DFT results

crystal	symmetry	case	functional	result	expt.
Sr2Au3AlGe4	P-4m2, #115	-	DFT-r2SCAN	lattice constant a 4.363 Å; c-axis lattice parameter 11.14 Å; calculated density 8.484 g cm⁻³; average nearest-neighbor distance 2.746 Å	-
Mg3Y2CuAu	C2, #5	Amm2 ordering	DFT-PBEsol	lattice constant a 4.422 Å; b-axis length 20.47 Å; c-axis lattice parameter 3.503 Å; calculated density 5.354 g cm⁻³; average nearest-neighbor distance 2.857 Å	-
HfAuF6	Fm-3m, #225	-	DFT-r2SCAN	lattice constant a 8.471 Å; calculated density 5.348 g cm⁻³; average nearest-neighbor distance 2.019 Å	-
V2InO6	C2/m, #12	under biaxial strain of +1.5% in the (001) plane	DFT-r2SCAN	lattice constant a 9.581 Å; b-axis length 3.619 Å; c-axis lattice parameter 6.706 Å; calculated density 4.973 g cm⁻³; average nearest-neighbor distance 1.823 Å; distance from indium to the closest atom in its first coordination shell 2.151 Å	-
Cu5SnSi	P4/mmm, #123	[110] axis strained uniaxially by -2%	DFT-r2SCAN	lattice constant a 3.960 Å; c-axis lattice parameter 6.177 Å; calculated density 7.969 g cm⁻³; average nearest-neighbor distance 2.451 Å; distance from copper to the closest atom in its first coordination shell 2.360 Å; longest Cu bond length in the first coordination shell 3.088 Å	-
NbWIr6	P-6m2	-	DFT-r2SCAN	lattice constant a 5.537 Å; c-axis lattice parameter 4.427 Å; calculated density 20.21 g cm⁻³; average nearest-neighbor distance 2.725 Å	-
TiSn3S8	P3m1, #156	[1-100] axis strained uniaxially by -2%	r²SCAN+D3(BJ)	lattice constant a 3.554 Å; c-axis lattice parameter 23.75 Å; calculated density 4.170 g cm⁻³; average nearest-neighbor distance 2.508 Å; distance from titanium to the closest atom in its first coordination shell 2.440 Å; longest Ti bond length in the first coordination shell 2.467 Å	-
Ga	Pa-3	-	DFT-r2SCAN	lattice constant a 5.270 Å; calculated density 6.327 g cm⁻³; average nearest-neighbor distance 2.784 Å; smallest separation between any gallium atom and another atom 2.784 Å	Ga (Cmce): density 5.907 g/cm³ (at STP)
CoNi4Si10	C2/m, #12	-	DFT-r2SCAN	lattice constant a 12.56 Å; b-axis length 3.793 Å; c-axis lattice parameter 9.269 Å; calculated density 4.977 g cm⁻³; average nearest-neighbor distance 2.304 Å; angle β between the conventional lattice vectors a and c 119.7 deg	-
Zr2Ta2NbCo	C2/m, #12	[001] axis strained uniaxially by +2%	DFT-r2SCAN	lattice constant a 8.959 Å; b-axis length 5.548 Å; c-axis lattice parameter 5.378 Å; calculated density 10.27 g cm⁻³; average nearest-neighbor distance 2.781 Å; distance from zirconium to the closest atom in its first coordination shell 3.047 Å	-
Ba3Nb2TiO9	P-3m1, #164	-	DFT-r2SCAN	lattice constant a 5.752 Å; c-axis lattice parameter 7.047 Å; calculated density 6.495 g cm⁻³; average nearest-neighbor distance 2.197 Å	-
BaPtSi3	I4mm, #107	under biaxial strain of -1.5% in the (001) plane	DFT-r2SCAN	lattice constant a 4.356 Å; c-axis lattice parameter 10.20 Å; calculated density 7.153 g cm⁻³; average nearest-neighbor distance 2.635 Å; distance from platinum to the closest atom in its first coordination shell 2.441 Å; longest Pt bond length in the first coordination shell 2.596 Å	unstrained BaPtSi3 (I4mm): a = 4.408, c = 10.017 Å (single crystal, single-crystal X-ray diffraction)